DFT results

Crystal, Symmetry, Functional, Bulk modulus [GPa], expt.
Ca2ZrN2, P-3m1, r2SCAN+rVV10, 89, -
Ba7CrTi20O36, P1, r2SCAN+U, 137, -
Ti2RuAl, P4/mmm, r2SCAN meta-GGA, 163, -
Sc4GeSe3, P2/c, r2SCAN meta-GGA, 83, -
C2O2N2Br2, P2_1/c, r2SCAN+rVV10, 10, -
CaPdIn5, P4/mmm, r2SCAN meta-GGA, 57, -
Ta16C8SbAs7, P-6m2, DFT (PBEsol), 232, -
MnCoAl2, I4/mmm, r2SCAN meta-GGA, 140, -
Hf4BN3, Cmcm, r2SCAN meta-GGA, 258, -
SrAg2, Imma, r2SCAN meta-GGA, 46, -
Si3As4, I-42m, r2SCAN meta-GGA, 61, -
TiPd2Cu, Pmmn, r2SCAN meta-GGA, 182, -
SrSc8In23, P4/mmm, r2SCAN meta-GGA, 60, -
lithium niobate-type MgGeO3, -, r2SCAN meta-GGA, 206, "bulk modulus = 213 GPa (powder, X-ray diffraction in a diamond-anvil cell to 10 GPa)"
K6BaBr8, Fm-3m, r2SCAN+rVV10, 14, -
Ta8Sn, R-3, r2SCAN meta-GGA, 188, -
NbMoC, Fdd2, r2SCAN meta-GGA, 273, -
TcCo5Ga4, P4/mmm, r2SCAN meta-GGA, 191, -
LaIr2B2C, I4/mmm, DFT (PBEsol), 233, -
HgZn3S4, Pmn2_1, r2SCAN meta-GGA, 73, -
Hf2Al, I4/mcm, r2SCAN meta-GGA, 116, -
TbMn4Al8, I4/mmm, r2SCAN meta-GGA, 96, -
Ce5Zr3O16, C222, r2SCAN+rVV10, 170, -
NiGaCrO4, P4_122, r2SCAN meta-GGA, 216, -
spinel CdIn2Se4, Fd-3m, r2SCAN meta-GGA, 60, -
Sc2Zr2Co2In5, P2/m, r2SCAN meta-GGA, 86, -
Ge4TeSe3, R3m, r2SCAN+rVV10, 37, "Ge4TeSe3 (alloy, P63mc): bulk modulus = 20 GPa (synchrotron powder XRD in a diamond anvil cell)"
Na2Zn2O3, P4_32_12, r2SCAN meta-GGA, 87, -
La5Sb4Te, Immm, r2SCAN meta-GGA, 56, -
Cr2Ta2O11, R-3m, r2SCAN+rVV10, 49, -
HgTeSe2, C2/m, r2SCAN+rVV10, 34, -
Mo3Cr13, Amm2, r2SCAN meta-GGA, 124, -